Fe₅Co₂Pt in R3m, no. 160, +3% (0001) biaxial strain; r²SCAN; total magnetic moment per atom 2.36 μB/atom
Ni₃Cu₇ in C2/m, no. 12, +3% (010) biaxial strain; PBEsol; mean atomic volume 11.2 Å³ per atom
Cs₂PtBi₂ in Cmcm, no. 63; TASK; electron effective mass m* 0.65 m_0
CoRu₆ in R-3m, no. 166; MACE-MPA-0 (machine-learned potential); bulk elastic modulus 290 GPa
Ru4Rh3Co in Pm; PBEsol; smallest first-neighbour distance of cobalt 2.569 Å; longest Co–neighbour distance in the first coordination sphere 2.702 Å
Y₃Ru₂In in P4/mmm, no. 123; r²SCAN; theoretical energy band gap 0.00 eV
CaO in Pm-3m; AFQMC; mean atomic volume 12.3 Å³ per atom [experiment: CaO (Fm-3m): volume = 13.91 Å³/atom (diffraction)]
Pb₂OPo in P4/nmm, no. 129; PET-MAD-S 1.6 (machine-learned potential) (remark: without LO-TO splitting); highest optical phonon frequency at Γ 388 1/cm
delta-Pd₂Al₃, strained +3.38% in shear between [0001] and [11-20]; r²SCAN; average distance from each atom to its closest neighbor 2.529 Å; smallest first-neighbour distance of palladium 2.522 Å; longest Pd–neighbour distance in the first coordination sphere 2.944 Å
W₂Co₃PtNi₂ in Pmm2, no. 25, under uniaxial strain of +0.75% in the [001] direction; N12; mean atomic volume 12.1 Å³ per atom
Ti₅RuFe₄ in P4/mmm, no. 123, under uniaxial strain of +2.4% in the [110] direction; SCAN; N(E) within ~0.2 eV of E_F 0.191 states/eV per atom
Hf₂VSe₄Te₂ in P3m1, no. 156, in the unit cell of Mo₂VSe₄Te₂; r²SCAN+D3(BJ); total magnetic moment per atom 0.12 μB/atom
InLaS₂ in R-3m, no. 166; HSE06 (remark: doubtful: it includes the strain energy of another functional's geometry); ΔH_f -0.78 eV/atom
C12H12N2Te2 in P-1, at 6 GPa; HISS; theoretical energy band gap 1.94 eV
Al₄B₂As₅Sb in P3m1, no. 156; PBEsol; elastic stiffness constant C44 33.73 GPa; Poisson's ratio (Voigt–Reuss–Hill average) 0.270; empirically estimated Vickers hardness 6.321 GPa; longitudinal acoustic velocity (polycrystalline average) 5.635 km s⁻¹; aggregate shear-wave velocity V_S 3.164 km s⁻¹; Debye temperature from elastic constants 381.7 K
CaO₂ in I4₁/amd, no. 141; PBEsol (remark: doubtful); N(E) within ~0.2 eV of E_F 0.281 states/eV per atom